Calculated properties

DFT-HSE06 run on La2CuSbS5 in Ima2, #46 finished: computed band gap = 2.39 eV [expt.: band gap 2.06 eV]